Simulation summary

Q: What does SCAN+rVV10 give for AlInScLi [Pmmm]?
A: The density of states N(E) averaged over approximately E_F ± 0.2 eV is 0.364 states/eV per atom and the avg. Fermi velocity v_F is 6.551 10⁵ m/s.

Task: estimate the SG4 result for SnSe2 [P63/mmc] (remark: doubtful: it includes the strain energy of another functional's geometry).
Answer: ΔE (vs. P21/c phase) 93.04 meV per atom

Q: What does HSE06 give for Zn2Cd4S3Te3 [Cm] (+1% biaxial strain parallel to (001))?
A: The computed minimum direct energy gap is 1.022 eV, the strain energy is 1.391 meV per atom and the average in-plane stress (tensile positive) is 0.939 GPa.

Task: estimate the r2SCAN result for In6N3P2As [Pmm2].
Answer: ΔE_f 0.1 eV atom⁻¹

Q: What does PBEsol give for B3Al5As3Sb5 [R3m]?
A: The ΔE_f is 0.1 eV atom⁻¹.

Task: estimate the r²SCAN+rVV10 result for Pd6SiC2 [P-6] (remark: doubtful: it includes the strain energy of another functional's geometry).
Answer: ΔE_f 0.2 eV atom⁻¹

Task: estimate the HSE06 result for GaZnPdIr2FeTi2 [I212121] (+2.4% uniaxial strain parallel to [100]).
Answer: net magnetic moment μ 0.2 Bohr magnetons per atom

Task: estimate the HSE06+D3 result for Zr2Sn3SSe9 [P3m1] (-1.5% uniaxial strain parallel to [11-20]).
Answer: average transverse strain 0.334 %

Q: What does HSE06 give for Pt3MnSe8 [C2/m]?
A: The net magnetic moment μ is 0.3 Bohr magnetons per atom.

Experiment gives unstrained GaAgO2 (Pna21) a band gap of 2.2 eV (powder).
Task: estimate the HSE06 result for α-GaAgO2 [R-3m] (-0.8% uniaxial strain parallel to [0001]).
Answer: computed minimum direct energy gap 3.570 eV, strain energy 1.035 meV per atom and uniaxial stress (+ tensile, − compressive) -3.315 GPa

Task: estimate the PBEsol result for SnCaC2O6 [R-3] (under biaxial strain of +3% in the (0001) plane, other dimensions fixed) (remark: doubtful).
Answer: direction-averaged hole mass m_h (harmonic mean) 2.555 m_e

Q: What does HSE06 give for Ni5Co [Amm2]?
A: The computed energy band gap is 0.0 eV.

Task: estimate the HSE06 result for FePdPtAu5 [Pmm2] (remark: not the ground state).
Answer: net magnetic moment μ 0.5 Bohr magnetons per atom

Q: What does PBEsol give for CdMgSeTe [R3m] (remark: doubtful)?
A: The relative permittivity ε_r (electronic contribution, averaged over directions) is 6.671 and the polarization-averaged long-wavelength refractive index is 2.583.

Q: What does PBEsol give for Rh4Zr4SbAs3 [P-43m] (-2.25% uniaxial strain parallel to [001]) (remark: doubtful)?
A: The effective mass of electrons is 0.32 m_e.

Q: What does PBEsol+DMFT give for Au4Ni3 [I4/mmm] (-2.4% uniaxial strain parallel to [100])?
A: The max. long-lived d moment (PM state) is 0.397 μ_B, the maximum short-time (τ = 0) d-shell moment is 1.021 μ_B and the mass enhancement factor is 2.466.